First-principles data

[revPBE] C (space group Fd-3m): computed band gap = 4.16 eV; vs measured: band gap = 5.47 eV (diamond II)
[PBEsol] hcp magnesium: electronic DOS in a window of about ±0.2 eV centered on the Fermi energy = 0.428 states/eV per atom, unscreened plasma energy averaged over polarisation directions = 7.735 eV, in-plane Drude plasma frequency = 7.536 eV, Drude plasma energy ħω_p along the c axis = 8.119 eV, orientationally averaged ρλ figure of merit = 9.336 10⁻¹⁶ Ω m², bulk resistivity × MFP, basal plane = 9.667 10⁻¹⁶ Ω m²
[PET-OMat-S (machine-learned potential)] Ag2Ga3 (space group P-3m1): G_VRH = 8.33 GPa, VRH Young's modulus = 23.99 GPa, elastic tensor component C11 = 79.97 GPa, elastic tensor component C12 = 58.03 GPa, elastic tensor component C13 = 55.01 GPa, elastic tensor component C33 = 93.65 GPa
[PBE0@PBE] KNa2Sb (space group Fm-3m), external pressure of 3 GPa: computed Eg (direct) = 2.643 eV; vs measured: KNa2Sb (cubic, AlCu2Mn type, Fm-3m): band gap = 1.0 eV (p-type)
[SevenNet-0 (machine-learned potential)] Pt2In3 (space group P-3m1): formation energy from the elements = -0.49 eV/atom
[PBEsol] lithium iodide (LiI) (space group Fm-3m), +0.75% equibiaxial strain in (001) (remark: doubtful): electron effective mass m* = 0.58 m_e
[PBEsol] Hf2Ge (space group I4/mcm): lattice parameter a = 6.555 Å, c lattice constant = 5.245 Å, density = 12.66 g cm⁻³, mean nearest-neighbour distance = 2.743 Å; vs measured: a = 6.58, c = 5.37 Å (CuAl2 type)
[SCAN] rutile tin dioxide (space group P42/mnm): directionally averaged hole effective mass (harmonic mean) = 1.421 m_e
[WC] anatase TiO2 (space group I41/amd): computed Eg (direct) = 2.401 eV; vs measured: smallest direct gap = 3.5 eV (anatase)
[PBE] AgPdSn2 (space group P-3m1), lattice parameters set to AgCuSn2 values: electronic DOS in a window of about ±0.2 eV centered on the Fermi energy = 0.413 states/eV per atom, Fermi-surface average of vF = 8.981 10⁵ m/s
[PBEsol] chalcopyrite-type LiPN2, external pressure of 15 GPa (remark: without LO-TO splitting): highest-frequency Γ mode without LO–TO splitting = 1081 cm^-1
[rSCAN] CsCl-type LaAg (space group Pm-3m): electronic DOS in a window of about ±0.2 eV centered on the Fermi energy = 0.869 states/eV per atom, Fermi-surface average of vF = 5.222 10⁵ m/s
[MEAM (force field)] 3C-SiC (space group F-43m): cell volume per atom = 10.4 Å³ per atom; vs measured: volume = 10.35 Å³/atom (diffraction)
[PET-OMAD-S (machine-learned potential)] HfWNbC3 (space group P3m1): bulk modulus K = 287 GPa
[GW (G₀W₀@PBE)] calcium magnesium nitride (CaMg2N2) (space group P-3m1): computed Eg (direct) = 3.180 eV; vs measured: band gap = 3.2 eV (trigonal P-3m1, powder, 300 K, diffuse reflectance)
[r2SCAN] TiTaCu2 (space group Pmmm): electronic DOS in a window of about ±0.2 eV centered on the Fermi energy = 0.893 states/eV per atom, Fermi-surface average of vF = 3.978 10⁵ m/s, G_VRH = 52.71 GPa, VRH Young's modulus = 142.8 GPa, unscreened plasma energy averaged over polarisation directions = 5.962 eV, orientationally averaged ρλ figure of merit = 6.968 10⁻¹⁶ Ω m²
[r2SCAN] gamma-titanium aluminide: orientationally averaged ρλ figure of merit = 9.155 10⁻¹⁶ Ω m², bulk resistivity × MFP, basal plane = 8.521 10⁻¹⁶ Ω m², ρ0 × λ (∥ c) = 10.75 10⁻¹⁶ Ω m², ν_VRH = 0.233, vL (polycrystal) = 7.643 km s⁻¹, transverse wave speed cT in a polycrystalline solid = 4.511 km s⁻¹; vs measured: TiAl (γ, P4/mmm): Poisson's ratio = 0.238
[HSE06@PBE] rock-salt cesium fluoride, external pressure of 2 GPa: computed Eg (direct) = 7.619 eV
[PBEsol] wurtzite beryllium telluride (space group P63mc): wavenumber of the lowest-lying optical phonon at the Brillouin zone centre (negative if imaginary) = 65.59 cm^-1, direction-averaged lattice contribution to the thermal conductivity at 300 K = 67.80 W/m-K, lattice thermal conductivity perpendicular to the c axis at 300 K = 69.45 W/m-K, c-axis lattice thermal conductivity at 300 K = 64.49 W/m-K, average κL at 300 K (isotopically pure) = 132.1 W/m-K
[PBEsol] SbIn (space group Pm-3m), lattice parameters set to RhIn values: electrical resistivity at 300 K = 2.3 μΩ cm
[PET-MAD-S 1.6+D3(BJ) (machine-learned potential)] ordered Mg0.5Zn0.5Se (space group P3m1), +1% equibiaxial strain in (0001): E_strain = 1.528 meV atom⁻¹, average in-plane stress (tensile positive) = 0.989 GPa
[GW (G₀W₀@LDA)] B1 strontium sulfide, external pressure of 2 GPa: computed band gap = 3.95 eV; vs measured: SrS (Fm-3m) at ambient pressure: band gap = 4.1 eV
[PET-MAD-S 1.6 (machine-learned potential)] sodium zinc antimonide (NaZnSb) (space group P4/nmm), external pressure of 2 GPa: cell volume per atom = 22.7 Å³ per atom; vs measured: NaZnSb (P4/nmm) at ambient pressure: volume = 24.61 Å³/atom (diffraction)
[GFN1-xTB (tight binding)] ordered Si0.5Ge0.5 (space group P-3m1), +3.6% strain applied along the [0001] axis: E_strain = 11.96 meV atom⁻¹, uniaxial tensile stress (negative in compression) = 4.489 GPa
[PBEsol] platinum monogermanide (PtGe) (space group P63/mmc), lattice parameters set to PtSn values (remark: without LO-TO splitting): highest-frequency Γ mode without LO–TO splitting = 167 cm^-1
[PET-OMAD-S (machine-learned potential)] rhombohedral bismuth (space group R-3m) (remark: without LO-TO splitting): highest-frequency Γ mode without LO–TO splitting = 91 cm^-1; vs measured: highest zone-centre phonon = 98 cm⁻¹ (rhombohedral (A7), Raman)
[HSEsol] ceria (cerium dioxide), +1.5% equibiaxial strain in (001): computed Eg (direct) = 3.513 eV; vs measured: unstrained CeO2 (fluorite, Fm-3m): smallest direct gap = 3.37 eV (powder, diffuse reflectance)
[r2SCAN] rock-salt niobium monocarbide (space group Fm-3m), +1.2% strain applied along the [110] axis: cell volume per atom = 11.3 Å³ per atom; vs measured: unstrained NbC (Fm-3m): volume = 11.16 Å³/atom (diffraction)
[PBEsol] A15 V3Au: electronic DOS in a window of about ±0.2 eV centered on the Fermi energy = 1.762 states/eV per atom, G_VRH = 76.16 GPa, VRH Young's modulus = 204.1 GPa, elastic tensor component C11 = 381.8 GPa, elastic tensor component C12 = 127.1 GPa, elastic tensor component C44 = 53.28 GPa
[PBE+D3] cubic strontium chloride, -1.5% strain applied along the [111] axis: E_strain = 0.605 meV atom⁻¹, uniaxial tensile stress (negative in compression) = -0.414 GPa
[r2SCAN] TiWAl6 (space group P4/mmm): electronic DOS in a window of about ±0.2 eV centered on the Fermi energy = 0.256 states/eV per atom, G_VRH = 106.0 GPa, VRH Young's modulus = 252.6 GPa, elastic tensor component C11 = 238.6 GPa, elastic tensor component C12 = 117.1 GPa, elastic tensor component C13 = 57.13 GPa
[PBEsol] antiperovskite La3AlN: bulk modulus K = 71 GPa